Computed values

SevenNet-0 (machine-learned potential) gives Au2PtSn (space group Fm-3m, no. 225) (remark: without LO-TO splitting) a top optical phonon of 86 cm⁻¹.

PBEsol gives PdTe2 (space group P-3m1) (at 8 GPa) (remark: without LO-TO splitting) a top optical phonon of 210 cm⁻¹.

PBEsol predicts that LaScO3 (space group P-3m1, no. 164) (remark: without LO-TO splitting) has a top optical phonon of 623 cm⁻¹.

MACE-MPA-0 (machine-learned potential) predicts that TiSi2O6 (space group C222, no. 21) (remark: without LO-TO splitting) has a top optical phonon of 1098 cm⁻¹.

SevenNet-l3i5+D3(BJ) (machine-learned potential) predicts that Sc2InAlO6 (space group P-6m2) (remark: without LO-TO splitting) has a top optical phonon of 764 cm⁻¹.

PBEsol gives Sc2ZnSn (space group P4/mmm, no. 123) (on the lattice of Sc2ZnPb) (remark: without LO-TO splitting) a top optical phonon of 213 cm⁻¹.

GFN1-xTB (tight binding) predicts that In2PAs (space group R-3m) (remark: without LO-TO splitting) has a top optical phonon of 284 cm⁻¹.

PBE gives trigonal Cs3Sb2Br9 (remark: without LO-TO splitting) a top optical phonon of 198 cm⁻¹. In experiments on Cs3Sb2Br9 (P-3m1), the highest zone-centre phonon is 210.9 cm⁻¹ (trigonal layered halide perovskite, powder, Raman scattering).

PBE gives GeSi2O6 (space group C2) (on the lattice of SnSi2O6) (remark: without LO-TO splitting) a top optical phonon of 1114 cm⁻¹.

PET-OMAD-S (machine-learned potential) predicts that Pt3PdSi4 (space group Pm) (remark: without LO-TO splitting) has a top optical phonon of 407 cm⁻¹.

MACE-MPA-0+D3(BJ) (machine-learned potential) gives Ba2ZrSnO6 (space group P4/mmm) (remark: without LO-TO splitting) a top optical phonon of 709 cm⁻¹.

SevenNet-0 (machine-learned potential) predicts that FeCoNi2 (space group F-43m) (remark: without LO-TO splitting) has a top optical phonon of 260 cm⁻¹.

PBE predicts that SnSb7 (space group R3m) (remark: without LO-TO splitting) has a top optical phonon of 143 cm⁻¹.

PBEsol predicts that Ag2HOI (space group Pnma, no. 62) (remark: without LO-TO splitting) has a top optical phonon of 3557 cm⁻¹.

PBE gives Cd3ZnSe2Te2 (space group P3m1, no. 156) (-4.5% uniaxial strain along [0001], other dimensions held) (remark: without LO-TO splitting) a top optical phonon of 218 cm⁻¹.

PET-OMat-S (machine-learned potential) gives Ni4MgGe (space group P-6m2, no. 187) (remark: without LO-TO splitting) a top optical phonon of 375 cm⁻¹.